DFT results

Compound & Symmetry & System & measured & Functional & Remark & Result \\
\hline
α-cristobalite germanium dioxide & - & (001) slab, 9.0 Å film & - & PBEsol+D3(BJ) & - & conduction band minimum below the vacuum level 6.0 eV \\
β-HgS & F-43m & (110) surface, 4.2 Å film & HgS (F-43m): optical gap 0.54 eV (film, absorption edge from transmission and reflection) & vdW-DF-cx & - & calculated bandgap 1.2 eV \\
Nb$_{4}$CrN$_{5}$ (niobium chromium nitride) & I4/mmm, tetragonal & (110) slab, 8.6 Å film & - & HSE03 & not the ground state; doubtful: this k-mesh is coarse for a metal & work function Φ 3.0 eV \\
In3GaSe4 & Pm & sheet, 2 layers & - & PBE+D3(BJ) & - & electron band mass 0.15 m_0 \\
ZrWC$_{2}$ (zirconium tungsten carbide) & R$\bar{3}$m, rhombohedral & Hf dopant on a Zr site, 1 in 7 & - & GGA-PBEsol & - & lattice parameter a 3.167 angstrom; lattice parameter c 15.55 angstrom; average distance from the dopant site to its 6 nearest neighbors 2.279 angstrom; change in cell volume per atom -0.281 % \\
Pb$_{3}$S$_{2}$Se & Immm, orthorhombic & neutral Se monovacancy, 30-atom cell, from the pure elements & - & r2SCAN+rVV10 & doubtful: it includes the strain energy of another functional's geometry & energy of formation 2.2 eV \\
W-Mo compound W$_{2}$Mo$_{3}$ & - & slab cut parallel to the (100) plane, about 13 Å thick ({211} on the underlying cubic axes), with Co for the outermost Mo & - & GGA-PBEsol & - & average distance from each atom to its closest neighbor 2.514 angstrom; height difference Δz between the highest and lowest atoms 10.55 angstrom; substituent–host NN distance in the slab 2.321 angstrom \\
Ni$_{3}$Zn$_{3}$Ge$_{2}$ (nickel zinc germanide) & Pmm2, orthorhombic & - & - & r²SCAN & - & electronic DOS in a window of about ±0.4 eV centered on the Fermi energy 0.402 states/eV per atom \\
HfMoSe3Te & P3m1 & - & - & SCAN & - & electronic DOS in a window of about ±0.4 eV centered on the Fermi energy 0.332 states/eV per atom \\
tin tungstate & I4$_{1}$md, tetragonal & - & - & GGA-PBEsol & - & electronic DOS in a window of about ±0.4 eV centered on the Fermi energy 0.421 states/eV per atom \\
Ti$_{3}$Nb$_{2}$N$_{5}$ (titanium niobium nitride) & I4/mmm, tetragonal & (110) slab, 6.4 Å film & - & GGA-PBEsol & - & E$_{surf}$ 1.5 J/m² \\
Al$_{4}$TeSeO$_{2}$ & - & 2D form & - & r²SCAN & doubtful & conduction band minimum below the vacuum level 4.0 eV \\
3C-silicon carbide & F$\bar{4}$3m, cubic & (110) slab, 12.3 Å film, hydrogen-capped & - & r2SCAN+D4 & doubtful: it includes the strain energy of another functional's geometry & surface energy γ relative to the bulk crystal and gas-phase H$_{2}$ 0.115 J/m² \\
Pt-Zn-Al compound Pt$_{3}$Zn$_{3}$Al$_{2}$ & Pm, monoclinic & neutral Zn monovacancy (next to 3 Al, 6 Pt and 4 Zn), 32-atom cell & - & r²SCAN & - & electronic DOS in a window of about ±0.4 eV centered on the Fermi energy 0.294 states/eV per atom \\
TiNiSi$_{2}$ (titanium nickel silicide) & Pmn2$_{1}$, orthorhombic & (100) slab, 7.6 Å film & - & DFT-LDA & - & work function Φ 4.5 eV \\
scandium oxide & R$\bar{3}$c, rhombohedral & (0001) slab, 4.8 Å film & - & GGA-PBEsol & doubtful: it includes the strain energy of another functional's geometry & E$_{surf}$ 1.5 J/m² \\
Co$_{3}$SeSi$_{2}$S & R3m, rhombohedral & neutral Si-on-S antisite, 28-atom cell & - & GGA-PBEsol & - & average outward relaxation of the first-neighbor shell around the defect 0.026 angstrom; largest host-atom relaxation distance 0.128 angstrom \\
rock-salt HfC & Fm-3m & (001) surface, 14.0 Å film & HfC (Fm-3m): work function 3.47 eV (298 K) & RPBE & - & work function Φ 4.0 eV \\
Pt-In compound Pt$_{3}$In$_{7}$ & Im$\bar{3}$m, cubic & Ga dopant on an In site (7-fold site), 7.14% Ga & - & GGA-PBEsol & doubtful & electronic DOS in a window of about ±0.4 eV centered on the Fermi energy 0.287 states/eV per atom \\
Fe2TeO6 & P42/mnm & (001) surface, 9.0 Å film & - & GGA-PBE & not the ground state & E$_{surf}$ 0.9 J/m² \\
Sr$_{2}$PbTiO$_{6}$ (strontium lead titanium oxide) & I4/m, tetragonal & - & - & MACE-MPA-0 (machine-learned potential) & - & ΔH$_{f}$ -2.6 eV/atom \\
YbZrSi$_{2}$ (ytterbium zirconium silicide) & Amm2, orthorhombic & - & - & GGA-PBE & - & lowest optical-branch frequency at the BZ center (negative for an imaginary mode) 125.2 cm-1 \\
alpha-quartz beryllium fluoride & - & Ga dopant on a Be site, 1 in 9 & - & r²SCAN & - & M$_{tot}$ per cell 1 Bohr magnetons; maximum atom-resolved spin moment 0.147 Bohr magnetons \\
TiPt2NiSi4 & Pm & - & - & r²SCAN & - & electronic DOS in a window of about ±0.4 eV centered on the Fermi energy 0.470 states/eV per atom \\
Hf3VN4 & Cmmm & - & - & r²SCAN & - & net magnetic moment μ 0.2 μ_B/atom \\
rock-salt RbF & Fm-3m & (001) surface, 17.2 Å film & - & r²SCAN & - & conduction band minimum below the vacuum level 0.3 eV \\
B2 cesium bromide & - & (110) slab, 15.0 Å film & bulk CsBr (Pm-3m): band gap 7.3 eV & GGA-PBEsol & - & calculated bandgap 4.0 eV \\
SnGe5N8 & I-4 & - & - & GGA-PBEsol & doubtful & hole effective mass (harmonic mean over directions) 1.572 m_0 \\
palladium diarsenide & I4/mmm, tetragonal & - & PdAs2 (pyrite, Pa-3): density 7.94 g/cm³ (298 K) & PBE+D3(BJ) & - & lattice parameter a 2.990 angstrom; lattice parameter c 11.41 angstrom; density 8.347 g/cm³; average distance from each atom to its closest neighbor 2.707 angstrom; average layer-to-layer distance 5.704 angstrom \\
Na$_{2}$CuO$_{2}$ (sodium copper oxide) & Immm, orthorhombic & (010) slab, 6.8 Å film & - & PET-OMat-S (machine-learned potential) & - & E$_{surf}$ 0.5 J/m² \\
HfZrCN & P3m1 & (11-20) surface, 4.8 Å film & - & GGA-PBEsol & - & work function Φ 3.5 eV \\
MnP & Pnma & - & - & GGA-PBEsol & - & electronic DOS in a window of about ±0.2 eV centered on the Fermi energy 1.054 states/eV per atom \\